Computed values

[PBE0] ordered Hf0.5Zr0.5O2 (P4/mmm): theoretical smallest direct gap = 5.771 eV
[GGA-PBEsol] AlGaIn2S6 (R3): mean atomic volume = 20 Å³ per atom
[revTPSS] In2O2Te (I4/mmm) (remark: doubtful: it includes the strain energy of another functional's geometry): formation energy = -0.9 eV atom⁻¹
[PBE+U] MnO6Pb2Zr (P4mm): mean atomic volume = 14 Å³ per atom
[r2SCAN+rVV10] ordered Mg0.5Zn0.5O (Cm), +1.5% uniaxial strain along [010]: theoretical bandgap = 2.2 eV; vs measured: Mg0.5Zn0.5O (alloy): band gap = 4.5 eV (film)
[GGA-PBE] CuMgO2 (R-3m): magnetization M = 0.2 μB/atom
[SCAN] HfZr3O8 (Pm), on the lattice of HfV3O8: theoretical smallest direct gap = 5.339 eV
[GGA-PBEsol] Cu4In3AlO8 (C2/m): shortest Cu–neighbor distance in the first coordination shell = 1.811 Å, longest Cu–X distance (X = first-shell neighbor) = 1.862 Å
[GGA-PBEsol] AlGa2Sb3 (P3m1): mean nearest-neighbor separation = 2.651 Å, lattice constant a = 4.338 Å, cell length c = 10.62 Å, average nearest-neighbor distance at the 4-coordinate Sb site = 2.656 Å
[GGA-PBE] alpha-tantalum metal, at 5 GPa: mean atomic volume = 18 Å³ per atom; vs measured: Ta (Im-3m) at ambient pressure: volume = 18.06 Å³/atom (diffraction)
[GGA-PBE] TiZn2 (Fd-3m), started as Fd-3m: N(E) within ~0.4 eV of EF = 0.678 states/eV per atom, spin polarization ratio near the Fermi energy = -12.81 %, largest local spin magnetic moment μ_spin = 0.689 μB
[GFN1-xTB (tight binding)] AsGa2InP2 (I-4m2): frequency of the lowest Γ-point optical mode (negative values denote imaginary frequencies) = 61.41 1/cm
[PET-MAD-S 1.6 (machine-learned potential)] Ga4AsSb3 (P-43m): mean atomic volume = 27 Å³ per atom
[PET-OMat-S (machine-learned potential)] InN3ScY (Imm2): mean atomic volume = 13 Å³ per atom
[PBE+D3(BJ)] PtS5SeSn2 (Cm), +2% biaxial strain in the (100) plane: lattice constant a = 18.79 Å, cell parameter along the b axis = 3.751 Å, cell length c = 5.657 Å, D_calc = 5.595 g/cm³, mean nearest-neighbor separation = 2.475 Å, shortest S–neighbor distance in the first coordination shell = 2.388 Å
[HSE03] Ge2HfO8Zr (C222): theoretical bandgap = 4.5 eV